Calculated properties

Mn (Fm-3m)
functional: MEAM (force field)
cell volume per atom: 13 A^3/atom
observed: Mn (I-43m): volume 12.20 Å³/atom (diffraction)

rock-salt ScN (Fm-3m), (110) surface, 16.0 Å film
functional: PBE
mean distance to the closest neighbouring atom: 2.165 Å
film thickness t from the outermost nuclear positions: 14.14 Å
minimum nearest-neighbour distance: 2.103 Å

BiSbS2I2 (Pmc21)
functional: HSE06
calculated largest energy gap near the Fermi level: 2.347 eV
calculated electronic gap between occupied and empty levels: 2.347 eV

InGa3P4 (Cm), (010) surface, 9.8 Å film
functional: PBEsol
mean distance to the closest neighbouring atom: 2.359 Å
film thickness t from the outermost nuclear positions: 8.540 Å
minimum nearest-neighbour distance: 2.311 Å

(0 0 1) baddeleyite titanium dioxide surface, 7.5 Å thick film
functional: r²SCAN
γ_surf: 0.9 J/m^2
observed: TiO2 (rutile, P42/mnm): mean surface energy 2.2 J/m² (anhydrous surface)

Ni6AlBi (P4/mmm), neutral Bi vacancy, 32-atom cell
functional: PBEsol
net spin magnetic moment per cell: 3.99 Bohr magnetons
largest local magnetic moment (spin contribution): 0.252 Bohr magnetons

ordered Hf0.25Zr0.75O2 (P-42m)
functional: LDA
calculated energy gap: 4.0 eV

θ-TaN (P-6m2), Bi substituting for Ta, 1 in 18
functional: SCAN
density of states within about 0.4 eV of the Fermi energy: 0.084 states/eV per atom

SnGeO2 (P4/nmm), neutral O interstitial, 32-atom cell, from the pure elements
functional: r²SCAN
remark: doubtful: it includes the strain energy of another functional's geometry
E_f: -2.4 eV

ordered Hf0.25Zr0.75N (P-6m2), C(N) (next to 3 Hf and 3 Zr), 1 of 16 replaced
functional: SevenNet-0 (machine-learned potential)
energy of substitution: 1.7 eV

(10-11) LaAu2 surface (P6/mmm), 10.8 Å thick film
functional: PBEsol
calculated energy gap: 0.0 eV

NiTeSe (P3m1), (11-20) surface, 9.3 Å film
functional: PBE
remark: doubtful: it includes the strain energy of another functional's geometry
γ_surf: 0.6 J/m^2

MoNiP (P-62m), As(P) (3-fold site), 11.1% As doping
functional: PBE
density of states within about 0.4 eV of the Fermi energy: 0.660 states/eV per atom

(0 1 0) W3Ge2Si4 surface (Fmm2), 20.6 Å thick film
functional: LDA
remark: doubtful: it includes the strain energy of another functional's geometry
γ_surf: 2.3 J/m^2

PdTaNbS6 (Cm), H(i)^{0}, 27-atom cell, chemical potentials of the pure elements
functional: r2SCAN+D3(BJ)
E_f: 0.1 eV

zinc-blende silicon carbide
functional: PBE
formation energy: -0.3 eV atom⁻¹
observed: formation enthalpy -66.9 kJ/mol (3C, 300 K)

(1 0 0) ordered Sn0.25Si0.75 surface (Pmma), H-passivated thin film, t = 4.0 Å
functional: RPBE
conduction band minimum below the vacuum level: 3.0 eV

HfGeSi2N4O2 (P1)
functional: r²SCAN
remark: doubtful: it includes the strain energy of another functional's geometry
GeSiN2O–HfSiN2O mixing energy (Cm endmembers as reference): 28.15 meV atom⁻¹

ordered Mg0.25Cd0.5Zn0.25Te0.25S0.75 (P1)
functional: LDA
remark: doubtful: it includes the strain energy of another functional's geometry
MgCd2ZnTe4–MgCd2ZnS4 mixing energy (I-4 endmembers as reference): 28.42 meV atom⁻¹

KCo2In9 (P6/mmm), V(Co)^{0}, 24-atom cell, chemical potentials of the pure elements
functional: PBE
remark: doubtful
E_f: 0.5 eV

MnCuCdAl (P4mm)
functional: PBEsol
lowest zone-center optical phonon frequency (negative if imaginary): 109.6 cm⁻¹

(1 0 0) Sr2TiSnO6 surface (I4/m), 11.3 Å thick film
functional: PBE
conduction band minimum below the vacuum level: 3.6 eV

gallium(II) sulfide (GaS), V(Ga)^{0} in a sheet, 36-atom simulation cell, Ga-rich chemical potentials
functional: PBE+D3(BJ)
remark: doubtful: it includes the strain energy of another functional's geometry
E_f: 3.5 eV

YScAl2Ga2N6 (Pmm2)
functional: PET-OMAD-S (machine-learned potential)
cell volume per atom: 10 A^3/atom

B20 cobalt monogermanide (P213), Fe(Co), 1 of 16 replaced
functional: PBE
cell parameter a: 4.643 Å
average nearest-neighbor distance at the 13-coordinate dopant site: 2.660 Å
volume change per atom: 0.298 %

Sc2TiSiO7 (Cm)
functional: PW91
remark: doubtful: it includes the strain energy of another functional's geometry
formation energy: -3.3 eV atom⁻¹

AlSb (F-43m), (110) surface, 11.0 Å film
functional: r²SCAN
γ_surf: 0.7 J/m^2

ordered Zr0.5Ti0.5Si (P21/m), Ta(Zr), 25% Ta doping
functional: LDA
density of states within about 0.4 eV of the Fermi energy: 0.376 states/eV per atom

ordered Ta0.25Nb0.75N (P-6m2)
functional: PBEsol
formation energy: -1.3 eV atom⁻¹

CdI2-type magnesium bromide, sheet, 4 monolayers
functional: PBEsol+D3(BJ)
cleaving energy: 0.4 J/m^2

ordered CdAl0.5Ga1.5S4 (C2)
functional: r²SCAN
formation energy: -0.9 eV atom⁻¹

Pt2RuNiSi4 (Pm)
functional: LDA
density of states within about 0.4 eV of the Fermi energy: 0.325 states/eV per atom